{"compound": "NaFe2BiO6", "space_group": "R3", "method": "DFT-PBEsol", "elastic modulus C13 [GPa]": 73.08, "elastic modulus C33 [GPa]": 196.5, "elastic modulus C44 [GPa]": 54.73, "maximum site-projected spin moment [μB]": 2.518, "ν (Hill average)": 0.320, "longitudinal wave velocity of the polycrystalline aggregate [km s⁻¹]": 5.513}
{"compound": "HgZn3STe3", "space_group": "P3m1", "method": "MS-B86bl", "atomic volume [A^3/atom]": 28.2}
{"compound": "rock-salt CdS", "system": "biaxial ε∥ = +2%, (001) plane", "method": "AM05", "strain-induced change in total energy [meV per atom]": 7.455, "mean in-plane stress (negative in compression) [GPa]": 2.826}
{"compound": "rhombohedral Sc2IrNi3", "space_group": "No. 166", "method": "LAK", "calculated band gap Eg [eV]": 0.00}
{"compound": "rhombohedral As2S2Te", "space_group": "No. 160", "method": "optB86b-vdW", "CBM effective mass [m₀]": 0.20}
{"compound": "trigonal GaAlTeS", "space_group": "No. 156", "system": "biaxial ε∥ = -0.8%, (0001) plane", "method": "PET-OMAD-S+D3(BJ) (machine-learned potential)", "atomic volume [A^3/atom]": 23.7}
{"compound": "tetragonal K2TaSCl5", "space_group": "No. 107", "system": "same cell size and shape as Rb2TaSCl5", "method": "DFT-PBEsol", "remark": "without LO-TO splitting", "highest Γ-point phonon frequency [1/cm]": 462}
{"compound": "tetragonal BaSrTe2", "space_group": "No. 123", "method": "PET-OMat-S+D3(BJ) (machine-learned potential)", "atomic volume [A^3/atom]": 39.8}
{"compound": "cubic V6SnSb", "space_group": "No. 200", "method": "optB86b-vdW", "calculated band gap Eg [eV]": 0.00}
{"compound": "hexagonal ZnTe", "space_group": "No. 186", "method": "DD-RSH-CAM", "calculated band gap Eg [eV]": 2.48, "experiment": "ZnTe (P63mc): band gap 2.3 eV (nanostructure, micro-photoluminescence of single nanowires at room temperature)"}
{"compound": "orthorhombic BaCa3BiTe2Br", "space_group": "No. 71", "method": "DFT-PBEsol", "longitudinal wave velocity of the polycrystalline aggregate [km s⁻¹]": 3.441, "S-wave velocity of the polycrystalline material [km s⁻¹]": 1.988, "θD from elastic constants [K]": 202.8}
{"compound": "tetragonal Ti2Ag", "space_group": "No. 139", "system": "[100] axis strained uniaxially by +1%", "method": "EAM (force field)", "remark": "without LO-TO splitting", "highest Γ-point phonon frequency [1/cm]": 242}
{"compound": "hexagonal YCuGe", "space_group": "No. 186", "method": "DFT (r2SCAN)", "remark": "doubtful", "compression modulus [GPa]": 96}
{"compound": "tetragonal EuVNiAs2", "space_group": "No. 119", "method": "DFT (r2SCAN)", "elastic modulus C13 [GPa]": 52.33, "elastic modulus C33 [GPa]": 76.78, "elastic modulus C44 [GPa]": 27.09, "maximum site-projected spin moment [μB]": 6.862, "ν (Hill average)": 0.296, "longitudinal wave velocity of the polycrystalline aggregate [km s⁻¹]": 4.001}
{"compound": "rhombohedral ScGaZnO4", "space_group": "No. 160", "system": "biaxial ε∥ = +0.75%, (0001) plane", "method": "DFT (r2SCAN)", "strain-induced change in total energy [meV per atom]": 1.207, "mean in-plane stress (negative in compression) [GPa]": 2.253}
{"compound": "L21 HfRu2Sn", "method": "WC", "average DOS within approximately ±0.2 eV of the Fermi level [states/eV per atom]": 0.122}
{"compound": "tetragonal Hf2Pd", "space_group": "No. 139", "method": "DFT-PBEsol", "calculated band gap Eg [eV]": 0.00}
{"compound": "tetragonal BeZnGe2As4", "space_group": "No. 82", "system": "[110] axis strained uniaxially by -0.5%", "method": "hybrid DFT (HSE06)", "remark": "without LO-TO splitting", "highest Γ-point phonon frequency [1/cm]": 519}
{"compound": "tetragonal RbKSn2Sb2", "space_group": "No. 99", "method": "vdW-DF2", "calculated band gap Eg [eV]": 0.00}
{"compound": "monoclinic Sn2TeSe4S2", "space_group": "No. 5", "method": "HSE06+D3(BJ)", "calculated band gap Eg [eV]": 0.63}
{"compound": "cubic TiRuNiAl", "space_group": "No. 216", "method": "DFT (LDA)", "atomic volume [A^3/atom]": 12.8}
{"compound": "orthorhombic Na2MgZnSbAs", "space_group": "No. 25", "method": "PET-OMAD-S (machine-learned potential)", "remark": "doubtful: the cell and its end members may not have kept one structure", "energy relative to the composition-weighted average of Na2MgZnAs2 and Na2MgZnSb2 in their P-4m2 forms [meV per atom]": 10.03}
{"compound": "orthorhombic Zn4GaSn", "space_group": "No. 47", "method": "PET-OMat-S (machine-learned potential)", "lowest ω_opt(Γ) (< 0 if imaginary) [1/cm]": 28.53}
{"compound": "otavite (CdCO3)", "space_group": "No. 167", "system": "at 6 GPa", "method": "DFT-PBEsol", "compression modulus [GPa]": 131, "experiment": "CdCO3 (R-3c) at ambient pressure: bulk modulus 97 GPa"}
{"compound": "hexagonal Ti2MoCu6", "space_group": "No. 191", "method": "DFT (r2SCAN)", "atomic volume [A^3/atom]": 12.9}
{"compound": "tetragonal Ca5Se4Te", "space_group": "No. 87", "method": "hybrid DFT (HSE06)", "calculated band gap Eg [eV]": 2.83}
{"compound": "rhombohedral Mg2Hg3Se3Te2", "space_group": "No. 160", "system": "+3% (0001) biaxial strain, out-of-plane dimension fixed", "method": "DFT-PBEsol", "lowest ω_opt(Γ) (< 0 if imaginary) [1/cm]": 18.01}
{"compound": "Zr4CN", "space_group": "I-4m2", "method": "DFT-PBEsol", "ρ0λ within the basal plane [10⁻¹⁶ Ω m²]": 14.81, "(ρλ)_c [10⁻¹⁶ Ω m²]": 14.23, "ν (Hill average)": 0.251, "longitudinal wave velocity of the polycrystalline aggregate [km s⁻¹]": 6.583, "S-wave velocity of the polycrystalline material [km s⁻¹]": 3.794, "θD from elastic constants [K]": 493.1}
{"compound": "2H-MoTe2", "system": "biaxial ε∥ = +2%, (0001) plane", "method": "PBEsol+DMFT", "calculated band gap Eg [eV]": 0.59, "experiment": "unstrained MoTe2 (2H, P63/mmc): band gap 0.86 eV (300 K, near-infrared transmission in diamond anvil cell)"}
{"compound": "trigonal LiTiTe2", "space_group": "No. 164", "system": "same cell size and shape as LiScTe2", "method": "DFT-PBEsol", "net spin moment [μB per atom]": 0.24}
{"compound": "YSbO3", "space_group": "R3m", "system": "at 1.5 GPa", "method": "DFT (r2SCAN)", "static k value": 8.2}
{"compound": "HfSnPt2Se8", "space_group": "P2/m", "method": "TASK", "CBM effective mass [m₀]": 0.41}